{"formula": "gold(111)", "case": "16.5 Å slab", "xc": "EAM (force field)", "E_surf [J m-2]": 1.20, "observed": "Au (fcc, Fm-3m): mean surface energy 1.4 J/m² (solid surface tension)"}
{"formula": "CdPbSSe", "sg": "#160", "case": "neutral selenium monovacancy, 28-atom supercell, referenced to the pure elements", "xc": "rev-vdW-DF2", "energy of formation [eV]": 2.18}
{"formula": "ruthenium metal(111)", "sg": "#225", "case": "11.0 Å slab", "xc": "r2SCAN", "average DOS within approximately ±0.2 eV of the Fermi level [states/eV per atom]": 1.246}
{"formula": "AlSc3N4(11-20)", "sg": "#166", "case": "6.3 Å slab", "xc": "PBE", "E_surf [J m-2]": 2.33}
{"formula": "lithium gallium sulfide", "sg": "#160", "xc": "PBE", "V/N [Å^3/atom]": 20.6, "observed": "LiGaS2 (Pna21): volume 19.90 Å³/atom (diffraction)"}
{"formula": "NbW2CN2", "sg": "C2", "case": "neutral W-on-Nb antisite, 24-atom cell, from the pure elements", "xc": "PET-OMat-S (machine-learned potential)", "energy of formation [eV]": 1.46}
{"formula": "trigonal BaSi2", "sg": "P-3m1", "case": "(11-20) surface, 10.2 Å film", "xc": "PBE", "⟨d_NN⟩ [angstrom]": 2.748, "slab thickness between the outermost nuclei [angstrom]": 8.836, "separation of the closest pair of atoms [angstrom]": 2.379}
{"formula": "Nb2W2S4Te3Se", "case": "sheet", "xc": "MACE-MPA-0 (machine-learned potential)", "E_f [eV per atom]": -0.63}
{"formula": "Mo2SSe2Te", "sg": "#11", "case": "2D sheet, 1 layer thick", "xc": "r2SCAN", "remark": "doubtful: it includes the strain energy of another functional's geometry", "E_f [eV per atom]": -0.67}
{"formula": "Mn2SiGe(100)", "sg": "#4", "case": "13.7 Å slab", "xc": "PBEsol", "work function [eV]": 4.37}
{"formula": "sodium lutetium sulfide(11-20)", "sg": "#166", "case": "3.9 Å slab", "xc": "PBE", "remark": "doubtful: it includes the strain energy of another functional's geometry", "E_surf [J m-2]": 0.70}
{"formula": "SnNbS2Se2", "sg": "#10", "case": "2D sheet, 2-layer stack", "xc": "PBE+D3(BJ)", "remark": "doubtful: the cells may differ in a second way, such as a distortion that only some of them made, so their differences needn't come from the stated change", "energy of cleavage [J m-2]": 0.43}
{"formula": "Li2ClF(110)", "sg": "#123", "case": "7.1 Å slab", "xc": "r2SCAN+D3(BJ)", "calculated smallest valence-to-conduction band gap at the same k-point [eV]": 7.085}
{"formula": "Sn3CGe2", "sg": "#156", "case": "aluminum-for-tin substitution (next to 4 Ge), substituted fraction x = 1/12", "xc": "r2SCAN", "remark": "doubtful: it includes the strain energy of another functional's geometry", "substitution energy E_sub [eV]": -0.46}
{"formula": "Hf2Ta3C5", "sg": "#139", "case": "oxygen-for-carbon substitution (next to 6 Ta), 20% O-doped", "xc": "r2SCAN", "average DOS within approximately ±0.4 eV of the Fermi level [states/eV per atom]": 0.381}
{"formula": "copper indium telluride", "sg": "#115", "case": "2D sheet, 5-layer stack", "xc": "PBE+D3(BJ)", "remark": "doubtful: the gap is so narrow that the bands may be crossed or inverted", "calculated smallest valence-to-conduction band gap at the same k-point [eV]": 0.087, "observed": "bulk CuInTe2 (I-42d): band gap 1.06 eV"}